Calculated properties

DFT (PBEsol) gives Y2ScBN4 (Cm) a transverse wave speed cT in a polycrystalline solid of 2.381 km s⁻¹ and an elastic Debye temperature θD of 321.3 K. DFT (PBEsol) predicts that NbMoN2 (niobium molybdenum nitride) (Pmm2) has a transverse wave speed cT in a polycrystalline solid of 4.872 km s⁻¹ and an elastic Debye temperature θD of 741.7 K. DFT (PBEsol) predicts that Al3PAsSb (P3m1) has a transverse wave speed cT in a polycrystalline solid of 3.200 km s⁻¹ and an elastic Debye temperature θD of 367.4 K. DFT (PBEsol) predicts that CoF2 (cobalt fluoride) (P42/mnm) (fixed MnF2 cell) has a transverse wave speed cT in a polycrystalline solid of 2.361 km s⁻¹ and an elastic Debye temperature θD of 336.1 K. In the lab, unstrained CoF2 (P42/mnm) shows a Debye temperature of 428 K (from elastic constants). In the lab, unstrained CoF2 (rutile, P42/mnm) shows a transverse speed of sound of 2.922 km/s (298 K, isotropic Hill average from single-crystal elastic constants, resonance). r²SCAN+D3(BJ)-ATM predicts that Al3AsSb2 (P3m1) has a transverse wave speed cT in a polycrystalline solid of 2.912 km s⁻¹ and an elastic Debye temperature θD of 321.8 K. SevenNet-l3i5 (machine-learned potential) predicts that 2H-SiC (P63mc) has a transverse wave speed cT in a polycrystalline solid of 6.223 km s⁻¹ and an elastic Debye temperature θD of 940.6 K. When SiC (3-layer polytype, F-43m) is measured, the Debye temperature is 1110 K (calorimetric, T→0 limit from published cryogenic heat capacities). When SiC (phase not stated) is measured, the transverse speed of sound is 7.2 km/s (ceramic, armour-grade tile, density 3.155 g/cm3, ultrasonic). DFT (r2SCAN) gives Al3PAs2 (P3m1) a transverse wave speed cT in a polycrystalline solid of 3.789 km s⁻¹ and an elastic Debye temperature θD of 446.7 K. DFT (r2SCAN) predicts that TiNbN2 (titanium niobium nitride) (Pmm2) has a transverse wave speed cT in a polycrystalline solid of 5.157 km s⁻¹ and an elastic Debye temperature θD of 782.5 K. DFT (PBE) predicts that CdTe (P63/mmc) has a transverse wave speed cT in a polycrystalline solid of 1.044 km s⁻¹ and an elastic Debye temperature θD of 114.8 K. Experimentally, CdTe (zinc blende, F-43m) has a Debye temperature of 163 K (from elastic constants). Experimentally, CdTe (zincblende, F-43m) has a transverse speed of sound of 1.7 km/s (300 K). DFT (PBE) gives TaW (Cmmm) a transverse wave speed cT in a polycrystalline solid of 2.066 km s⁻¹ and an elastic Debye temperature θD of 269.1 K. DFT (PBEsol) gives beta-Sn3N4 a transverse wave speed cT in a polycrystalline solid of 2.306 km s⁻¹ and an elastic Debye temperature θD of 303.7 K. DFT (r2SCAN) gives Ga5InAs6 (gallium indium arsenide) (P3m1) a transverse wave speed cT in a polycrystalline solid of 2.833 km s⁻¹ and an elastic Debye temperature θD of 325.8 K. DFT (PBE) gives HfWSiGe (Pmmm) a transverse wave speed cT in a polycrystalline solid of 2.456 km s⁻¹ and an elastic Debye temperature θD of 320.6 K. DFT (PBEsol) gives Co3Ge2 (cobalt germanide) (P-6m2) a transverse wave speed cT in a polycrystalline solid of 2.939 km s⁻¹ and an elastic Debye temperature θD of 423.1 K. DFT (LDA) predicts that Co (Fm-3m) has a transverse wave speed cT in a polycrystalline solid of 3.615 km s⁻¹ and an elastic Debye temperature θD of 557.3 K. In the lab, it shows a Debye temperature of 410 K (cubic). In the lab, Co (P63/mmc) shows a transverse speed of sound of 3000 m/s. GFN1-xTB (tight binding) gives zinc blende CuCl (F-43m) a transverse wave speed cT in a polycrystalline solid of 1.794 km s⁻¹ and an elastic Debye temperature θD of 219.5 K. When it is measured, the transverse speed of sound is 1.456 km/s (zincblende, Hill average from single-crystal stiffnesses, ultrasonic pulse) and the Debye temperature is 180.4 K (from elastic constants).